First-principles data

According to GGA-PBE, ordered Sn0.25Si0.75O2 (P2/m) (+0.8% biaxial strain in the (001) plane) has a mh* (harmonic average over directions) of 1.349 m_0.

According to HSE, KScHf2O6 (P4/mmm) has a theoretical energy band gap of 3.1 eV.

According to LDA, CuGaZn (Pmmm) (on the lattice of CuGaAl) has a theoretical energy band gap of 0.0 eV.

At the PBE+D3 level, Mg2HgZnS4 (Cm) shows a me* of 0.19 m_0.

According to GGA-PBEsol, ordered BaCl0.4Br1.6 (P4/n) (remark: doubtful) has a mh* (harmonic average over directions) of 1.400 m_0.

At the GGA-PBE level, zinc-blende ZnS (F-43m) (+1% biaxial strain in the (001) plane) shows an average volume per atom of 20 A^3/atom. Measurements on unstrained ZnS (F-43m) find a volume of 19.78 Å³/atom (diffraction).

At the MACE-MPA-0+D3(BJ) (machine-learned potential) level, layered perovskite Cs3Sb2Br9 shows an average volume per atom of 38 A^3/atom. In the lab, it shows a volume of 37.80 Å³/atom (diffraction).

According to r²SCAN, RbAuSe (Cmcm) (+1.5% biaxial strain in the (001) plane) has an average volume per atom of 34 A^3/atom. Measurements on unstrained RbAuSe (Cmcm) find a volume of 31.76 Å³/atom (diffraction).

At the LDA level, ZrPt3Si3Ge (Pm) (at 4 GPa) shows a density of states within about 0.2 eV of the Fermi energy of 0.422 states/eV per atom.

According to GGA-PBEsol, VPtNi (Imm2) (-1% uniaxial strain along [100]) has a density of states within about 0.2 eV of the Fermi energy of 0.763 states/eV per atom, a ⟨vF⟩ of 3.784 10⁵ m/s, an E(ε) − E(0) of 1.265 meV atom⁻¹ and a uniaxial stress (tension positive) of -3.463 GPa.

At the rev-vdW-DF2 level, CdSn5O6 (P4mm) shows a formation energy per atom of -1.3 eV per atom.

According to PET-OMat-S (machine-learned potential), Mn2CoAuSb2 (R3m) has a K0 of 96 GPa.

At the GGA-PBE level, ZrGeSi2O8 (C2/m) (+2.4% biaxial strain in the (001) plane) (remark: doubtful) shows a me* of 0.93 m_0.

According to GGA-PBE, Ba2Pd4PSi3 (P4mm) has a mass per unit volume of 6.713 g cm⁻³, an average nearest-neighbor distance ⟨dNN⟩ of 2.694 angstrom, a unit-cell edge length a of 4.437 angstrom, a lattice parameter c of 10.25 angstrom and a mean bond length between the Si site and its 5 nearest neighbours of 2.548 angstrom.

According to r²SCAN, a 2D sheet of CdI2 (+1% biaxial strain in its plane) has an electron affinity of 3.8 eV.

According to r2SCAN+SOC, TaSiC2 (P3m1) (+1.5% biaxial strain in the (0001) plane, other dimensions held) (remark: doubtful) has a density of states within about 0.4 eV of the Fermi energy of 0.173 states/eV per atom.

According to GGA-PBEsol, HfNbCSi (R3m) has a density of states within about 0.2 eV of the Fermi energy of 0.698 states/eV per atom and a ⟨vF⟩ of 3.433 10⁵ m/s.

According to LAK, Fe4PtNi5 (P2/m) (-4.5% biaxial strain in the (100) plane) has a magnetization M of 1.6 μB per atom.

According to Stillinger-Weber (force field), Zn2Hg2S2TeSe (Pm) (-1% biaxial strain in the (001) plane) has an E(ε) − E(0) of 1.870 meV atom⁻¹ and a direction-averaged in-plane stress σip (positive for tension) of -1.179 GPa.

According to PBE+rVV10L+U, TiSi3O8 (C2) has a mh* (harmonic average over directions) of 2.872 m_0.

According to PBE+D3(BJ), ordered In0.5Ga0.5S (P-3m1) has a lowest optical-branch frequency at the BZ center (negative for an imaginary mode) of 21.67 cm^-1.

At the MACE-MPA-0 (machine-learned potential) level, Ba2CoMoO6 (P4/mmm) shows a stiffness matrix element C44 of 52.00 GPa.

According to HSE06@PBE, HgZnSSe (R3m) has a theoretical energy band gap of 1.2 eV.

At the r²SCAN level, Sr2ScTaO6 (P4/mmm) shows a theoretical energy band gap of 1.7 eV.